First-principles data

compound; space group; case; method; remark; result; experimental value
tetragonal ScGaAl2As4; I4/mmm, No. 139; -; DFT-PBE; -; computed band-gap energy 0.00 eV; -
hexagonal Ba3Ni2WO9; P63/mmc, No. 194; -; PBE+U; -; total magnetic moment per atom 0.13 μB per atom; -
rhombohedral YSc2InN4; R3m, No. 160; -; PET-OMAD-S (machine-learned potential); without LO-TO splitting; highest-frequency Γ mode without LO–TO splitting 623 cm-1; -
rock-salt LaP; Fm-3m; +1.5% biaxial strain in the (001) plane; PBE+D3(BJ); -; volume per atom 27.7 Å³/atom; unstrained LaP (Fm-3m): volume = 27.18 Å³/atom (diffraction)
cubic Li6MgCl8; Fm-3m, No. 225; -; HSEsol; -; computed band-gap energy 7.69 eV; -
Cs2FCl; R-3m; +1.2% biaxial strain in the (0001) plane; SevenNet-0 (machine-learned potential); -; "strain energy 0.896 meV atom⁻¹; average in-plane normal stress (+ tensile, − compressive) 0.328 GPa"; -
ScInN2; R-3m; -4.5% uniaxial strain along [0001], other dimensions held; optB88-vdW; -; "strain energy 27.25 meV atom⁻¹; σ_uniaxial (tensile > 0) -16.07 GPa"; -
tetragonal NaBr2F; P4/mmm, No. 123; external pressure of 1 GPa; DFT-PBE; -; volume per atom 23.9 Å³/atom; -
PbSiGe6; Amm2; -; PBEsol+D3; doubtful: the k-mesh, or the interpolation on it, may be too coarse; D(E) averaged from about 0.2 eV below to about 0.2 eV above EF 0.066 states/eV per atom; -
MoReS2Se2; P3m1; -; PBE+D3(BJ); -; formation energy from the elements -0.55 eV per atom; -
wurtzite AlN; P63mc; -1.2% uniaxial strain along [0001]; GW (G0W0@PBE); -; computed band-gap energy 5.64 eV; unstrained AlN (P63mc): band gap = 6.1 eV
monoclinic HfZrTaN3; P21/m, No. 11; -; DFT (LDA); doubtful: it includes the strain energy of another functional's geometry; formation energy from the elements -1.88 eV per atom; -
HfZr4N5; I4/m; -1.5% uniaxial strain along [001], other dimensions held; PET-MAD-S 1.6 (machine-learned potential); -; "strain energy 4.405 meV atom⁻¹; σ_uniaxial (tensile > 0) -7.982 GPa"; -
rhombohedral CoInO3; R32, No. 155; external pressure of 4 GPa; DFT-PBEsol; -; computed band-gap energy 0.55 eV; -
rhombohedral Sc2Se2Te; R3m, No. 160; (0001) plane strained biaxially by -1.5%; DFT (LDA); -; volume per atom 23.5 Å³/atom; -
Li2MnTa3O8; R3m; +1% uniaxial strain along [0001]; DFT-PBEsol; -; volume per atom 11.4 Å³/atom; -
orthorhombic PbSnO3; Amm2, No. 38; -; PET-MAD-S 1.6 (machine-learned potential); -; minimum optical phonon frequency ω_min at the Γ point (imaginary modes negative) -59.87 cm-1; -
Tl3TaSe4; I-43m; -; DFT-PBE; -; volume per atom 32.8 Å³/atom; -
tetragonal CsO2; -; external pressure of 0.5 GPa; DFT-PBE; -; volume per atom 23.8 Å³/atom; CsO2 (I4/mmm) at ambient pressure: volume = 24.55 Å³/atom (diffraction)
tetragonal ordered InP0.4As0.4Sb0.2; I-4m2, No. 119; -; GFN1-xTB (tight binding); -; minimum optical phonon frequency ω_min at the Γ point (imaginary modes negative) -28.35 cm-1; -
monoclinic ordered Hf0.5Zr0.5N; C2/m, No. 12; [001] axis strained uniaxially by +3%; DFT-PBE; -; "D(E) averaged from about 0.2 eV below to about 0.2 eV above EF 0.251 states/eV per atom; strain energy 13.84 meV atom⁻¹; σ_uniaxial (tensile > 0) 12.18 GPa"; -
orthorhombic HfSiO4; Cmmm, No. 65; -; DFT-PBEsol; -; computed band-gap energy 1.84 eV; HfSiO4 (amorphous): band gap = 6.0 eV
SnPtS3Se; -; two-dimensional structure; GLLB-SC; -; computed band-gap energy 2.13 eV; -
trigonal ordered BaAl0.25Ga0.75SiH; P3m1, No. 156; -; MACE-MPA-0 (machine-learned potential); -; "elastic constant C44 38.21 GPa; VRH Poisson's ratio 0.226; longitudinal wave velocity of the polycrystalline aggregate 4.567 km/s; transverse elastic wave velocity in the polycrystal 2.717 km/s; θD from the mean sound velocity 325.2 K"; -
columbite-type SnO2; -; (010) plane strained biaxially by +2%; DFT-PBEsol; -; minimum optical phonon frequency ω_min at the Γ point (imaginary modes negative) 131.6 cm-1; -
monoclinic ZrMoSi4; P2, No. 3; (010) plane strained biaxially by +0.8%; DFT-r2SCAN; -; volume per atom 15.0 Å³/atom; -
HfPtS2Se2; P3m1; +2% uniaxial strain along [1-100]; PBE+D3(BJ); -; "strain energy 3.369 meV atom⁻¹; σ_uniaxial (tensile > 0) 2.540 GPa"; -
rhombohedral ordered Zr0.25Ti0.75N; R-3m, No. 166; -; GFN1-xTB (tight binding); -; volume per atom 9.5 Å³/atom; -
BiSbTe3; C2/m; -; DFT-HSE06; -; computed smallest valence-to-conduction band gap at the same k-point 0.568 eV; -
tetragonal Pb2CuTeO6; I4/m, No. 87; (001) plane strained biaxially by +1%; SevenNet-l3i5 (machine-learned potential); -; "strain energy 1.437 meV atom⁻¹; average in-plane normal stress (+ tensile, − compressive) 1.671 GPa"; -
β-Lu2Si2O7; -; -; DFT-PBE; doubtful; volume per atom 12.9 Å³/atom; volume = 12.51 Å³/atom (293 K, diffraction)
hexagonal DyY; P-6m2, No. 187; -; DFT (LDA); -; "unit cell dimension a 3.478 Å; length of lattice vector c 5.501 Å; density 7.242 g/cc; avg. NN distance rNN 3.406 Å; shortest interatomic distance involving Y 3.406 Å"; -